DFT results

Ta3NbC4 [C2/m], (010) surface, 4.7 Å film by r²SCAN => electron work function 4.10 eV
rubidium hexafluoronickelate(IV) [Fm-3m], oxygen incorporated on the fluorine sublattice (O_F), doped with 16.7% oxygen by HSE03 (remark: doubtful: the result may have an error that comes from the set-up or the analysis) => calculated widest band gap in the vicinity of the Fermi level 1.819 eV
scheelite-type lead tungstate [I41/a], (0 0 1) facet, 12.2 Å thick film by PET-OMat-S (machine-learned potential) => surface formation energy 0.22 J m-2
NbVB4 [Immm] by WC => density of electronic states g(E) within roughly 0.4 eV on either side of the Fermi level 0.378 states/eV per atom
HfTiO4 [P21212] by GGA-PBEsol => average volume per atom 11.2 A^3/atom
monoclinic zirconia, (0 1 0) facet, 7.9 Å thick film by HSE06@PBE => calculated Eg (direct) 3.578 eV; vs expt.: bulk ZrO2 (monoclinic, P21/c): smallest direct gap 5.3 eV (electron energy loss spectroscopy)
lithium niobite (LiNbO2) by HSE06@PBE => calculated Eg (direct) 2.378 eV
yttrium oxytelluride [I4/mmm], (1 0 0) facet, 3.9 Å thick film by r²SCAN => E_vac − E_VBM 4.65 eV
Sr3CuFe2O6 [Pmmm] by GGA-PBEsol => lattice parameter a 3.429 Å, cell length b 3.794 Å, cell length c 12.15 Å
manganese [Fm-3m], cobalt substitutional (Co_Mn), 1 of 27 replaced by GGA-PBE (remark: doubtful: it includes the strain energy of another functional's geometry) => substitutional energy 0.05 eV
ordered Sn0.5Ge0.5Se [Pmc21], 2D sheet, 1 ML by rev-vdW-DF2 => calculated band gap 1.05 eV
AlGa3N3P [Cm], zinc incorporated on the gallium sublattice (Zn_Ga) (site 3 of 3), doped with 8.33% zinc by GGA-PBEsol => calculated ε(lowest unoccupied) − ε(highest occupied) 0.000 eV
Al2CuRu [P4/mmm], (1 1 0) facet, 10.7 Å thick film by LDA => surface formation energy 1.92 J m-2
Pb4SeS3 [Pm-3m] by PET-OMAD-S (machine-learned potential) => average volume per atom 26.4 A^3/atom
BiSnSbSe4, 2D sheet by HSE (remark: doubtful) => electron affinity (EA) 5.39 eV
ordered Hg0.5Zn0.5S0.5Se0.5 [P3m1], (11-20) facet, 8.0 Å thick film by PBEsol+U => E_vac − E_VBM 5.68 eV
Sn4Ni3 [C2/m], (1 1 0) facet, 7.6 Å thick film by r²SCAN => average nearest-neighbour interatomic distance 2.528 Å, extent of the slab's atomic coordinates along the surface normal 6.948 Å, shortest nearest-neighbor distance 2.496 Å
Hg2MgZn3Se6 [P1] by GGA-PBEsol => density 6.057 g/cm^3, average nearest-neighbour interatomic distance 2.486 Å, lattice parameter a 7.160 Å, cell length b 7.163 Å, cell length c 7.172 Å, average distance from Zn to its 4 nearest neighbors 2.454 Å
HfTi3CN3 [R3m], neutral nitrogen-on-carbon antisite defect (N_C), 32-site supercell, all Δμ = 0 relative to the elemental phases by SevenNet-l3i5 (machine-learned potential) => formation energy E_f -1.68 eV
SnSi2N4 [P21/m], boron incorporated on the silicon sublattice (B_Si) (site 2 of 2), 1 of 8 replaced by SCAN => net spin magnetisation per cell 0.998 μ_B, maximum site-projected spin moment 0.281 μ_B
W3S4Se2 [Cm], 2D sheet, 1 ML by LAK (remark: doubtful) => E_vac − E_VBM 5.38 eV
Ti2Zr3HfN6 [P-3m1], neutral missing titanium atom (V_Ti), supercell of 48 atoms by GGA-PBEsol => average nearest-neighbor outward relaxation at the defect site 0.100 Å, maximum atomic displacement in the host lattice 0.102 Å
Zn5S2Te3 [R3m] by GGA-PBEsol => lowest optical phonon frequency at Γ (imaginary shown as negative) 31.46 cm^-1
Ta5B6 [Cmmm], N substituting for B (site 3 of 3), 16.7% N by r2SCAN+SOC => density of electronic states g(E) within roughly 0.4 eV on either side of the Fermi level 0.251 states/eV per atom
Ti2FeS4 [C2/m], (0 0 1) facet, 15.2 Å thick film by SevenNet-0 (machine-learned potential) => surface formation energy 1.31 J m-2
In3P2As [P3m1], (11-20) facet, 6.3 Å thick film by GGA-PBE => E_vac − E_VBM 5.01 eV
GaSc2SbSeTe5 [Pm] by SevenNet-0 (machine-learned potential) => G_Hill 6.18 GPa, aggregate Young's modulus Y (VRH) 15.20 GPa, highest zone-center phonon frequency of the computed cell 199.6 cm^-1, Poisson's ratio (Voigt–Reuss–Hill average) 0.229, vL (polycrystal) 1.843 km/s, isotropic aggregate VS 1.093 km/s
TaInS2Se2 [P21/c], (0 0 1) facet, 12.7 Å thick film by GGA-PBE => electron affinity (EA) 5.53 eV
delafossite silver indium oxide [R-3m], (11-20) facet, 9.9 Å thick film by optB88-vdW => electron affinity (EA) 4.80 eV
Al2InN2P [P3m1], carbon incorporated on the nitrogen sublattice (C_N) (next to 1 Al), 1 of 8 replaced by r²SCAN => density of electronic states g(E) within roughly 0.4 eV on either side of the Fermi level 0.089 states/eV per atom
CdZrSb2 [P3m1] by LDA (remark: doubtful: it includes the strain energy of another functional's geometry) => ΔHf -0.08 eV atom⁻¹
In2NSb [R3m] by r²SCAN => density of electronic states g(E) within roughly 0.2 eV on either side of the Fermi level 0.310 states/eV per atom, mean carrier speed at the Fermi energy 5.451 10⁵ m/s